Q: What does HISS give for the (10-11) facet of Mg-Rh-Bi compound MgRh2Bi4 in R-3m (3.9 Å thick film) (remark: doubtful: it includes the strain energy of another functional's geometry)?
A: The surface energy is 0.59 J/m2.

Task: estimate the GGA-PBEsol result for the (11-20) facet of Nb2V2CN3 in P3m1 (4.3 Å thick film).
Answer: density of states within about 0.2 eV of the Fermi level 0.834 states/eV per atom

Q: What does LDA give for a V_{Sb}× center in Cs4Rb2SbBi in P-6m2 (periodic cell with 32 atoms)?
A: The calculated gap between filled and empty levels is 0.000 eV.

Q: What does GW (G0W0 from r²SCAN) give for NaBa4B3N6 in Im-3m?
A: The calculated widest gap near the Fermi level is 3.427 eV and the calculated gap between filled and empty levels is 3.427 eV.

Q: What does r²SCAN give for the indium tin gallium telluride InSnGaTe3 in Fmm2?
A: The volume is 29.4 Å³/atom.

Task: estimate the PET-OMat-S (machine-learned potential) result for the (101) surface of SrGaAlS4 in P4/nbm (9.2 Å film).
Answer: surface energy 0.60 J/m2

Q: What does SCAN give for the Mg-Cu-Bi compound Mg14CuBi in P-6m2?
A: The density of states within about 0.4 eV of the Fermi level is 0.400 states/eV per atom.

Q: What does HSE give for F substituting for O (next to 3 Na, 2 Ni and 1 Pb) in Na2NiPbO4 in P2/m (12.5% F) (remark: doubtful)?
A: The calculated widest gap near the Fermi level is 0.487 eV.

Q: What does DD-r²SCANH give for Ba2LaTaO6 in R-3?
A: The calculated widest gap near the Fermi level is 6.099 eV and the calculated gap between filled and empty levels is 6.099 eV.

Task: estimate the r²SCAN result for the (10-10) facet of palladium nickel germanide PdNiGe in P-62m (5.4 Å thick film).
Answer: work function 4.63 eV

Task: estimate the r²SCAN result for the Nb-Mo compound Nb5Mo in P4/mmm.
Answer: volume 17.5 Å³/atom

Task: estimate the HSE result for the (100) facet of Lu-Ni-In compound Lu2Ni2In in P4/mbm (3.6 Å thick film).
Answer: work function 3.01 eV

Task: estimate the r²SCAN result for a V_{Mo}× center in lanthanum molybdenum oxide La2MoO6 in P2_1/c (36-atom supercell, referenced to the pure elements).
Answer: formation energy 14.96 eV

Q: What does GGA-PBEsol give for a Zn_{i}× center in Ca-Zn-Ga-Al compound Ca2Zn3Ga4Al in P-4m2 (30-atom supercell, referenced to the pure elements) (remark: doubtful)?
A: The formation energy is 1.63 eV.

Task: estimate the TASK result for a 2D sheet of SnTeS4 in Pmn2_1 (2L).
Answer: ionization energy 6.11 eV

Q: What does r²SCAN give for a Mn_{Na} center in sodium technetium oxide Na4TcO5 in I4 (site fraction 1/12)?
A: The lattice constant a is 6.970 Å, the lattice constant c is 5.120 Å, the mean distance from the doped site to its 6 nearest neighbours is 2.091 Å and the change in volume per atom is -0.250 %.

Q: What does r²SCAN give for the rhodium platinum boride RhPt2B in Pmmn?
A: The density of states within about 0.4 eV of the Fermi level is 0.653 states/eV per atom.

Task: estimate the r²SCAN+D4 result for Hg substituting for Cd (4-fold site) in Cd2OS in Pnma (1 in 16).
Answer: substitution energy 1.46 eV

Task: estimate the MS-PBEl result for a Ta_{Hf} center in hafnium titanium germanide HfTiGe in P31m (site fraction 1/9) (remark: doubtful: it includes the strain energy of another functional's geometry).
Answer: substitution energy 0.54 eV

Task: estimate the GGA-PBEsol result for Cs2AgCoI5Cl in Cm.
Answer: energy of mixing from Cs2AgCoCl6 and Cs2AgCoI6 in the P-3m1 structure 4.622 meV/atom

Task: estimate the r²SCAN+D4+SOC result for the rubidium iodide RbI3 in Pnma (remark: doubtful: it includes the strain energy of another functional's geometry).
Answer: formation energy -1.15 eV/atom
As measured, it has a formation enthalpy of -345 kJ/mol (orthorhombic).

Task: estimate the HSE result for the Ti-V-Mo compound TiV6Mo5 in Cmmm.
Answer: calculated band gap 0.00 eV

Q: What does r²SCAN+rVV10 give for the (010) facet of Fe-Co-Ni compound Fe2CoNi3 in Cmmm (5.2 Å thick film)?
A: The net magnetic moment is 1.71 μB/atom.

Task: estimate the r²SCAN result for the (100) facet of Hf5C4N in C2/m (18.7 Å thick film).
Answer: surface energy 4.25 J/m2

Q: What does LDA give for Sn2GeTe2Se2 in C2/m?
A: The longitudinal speed of sound in a polycrystal is 3.401 km/s, the transverse speed of sound in a polycrystal is 1.590 km/s and the elastic Debye temperature is 177.8 K.

Q: What does LDA give for ScAsTe in Pnma (remark: doubtful: the gap is so narrow that the bands may be crossed or inverted)?
A: The calculated band gap is 0.14 eV.

Q: What does EAM (force field) give for the Fe-Au compound FeAu4 in I4/mmm (remark: without LO-TO splitting)?
A: The highest zone-center phonon frequency is 196 cm-1.

Task: estimate the HSE result for the (010) facet of lithium strontium arsenide LiSrAs in Pnma (4.5 Å thick film).
Answer: calculated band gap 1.04 eV

Task: estimate the GGA-PBEsol result for wurtzite InN.
Answer: volume 15.5 Å³/atom
When InN (P63mc) is measured, the volume is 15.39 Å³/atom (diffraction).

Q: What does HSE give for the (110) facet of CoAsO4 in Imma (4.0 Å thick film)?
A: The ionization energy is 8.55 eV.

Task: estimate the HSE result for a neutral Hf-on-Al antisite (site 2 of 2) in Hf2ZrIrAu2Al3 in Amm2 (36-atom cell).
Answer: density of states within about 0.4 eV of the Fermi level 0.365 states/eV per atom

Task: estimate the HISS result for the (001) facet of nickel phosphide Ni3P in Cmcm (13.1 Å thick film).
Answer: calculated band gap 0.00 eV
In the lab, bulk Ni3P (I-4) shows a band gap of 0 eV (a metal, no gap).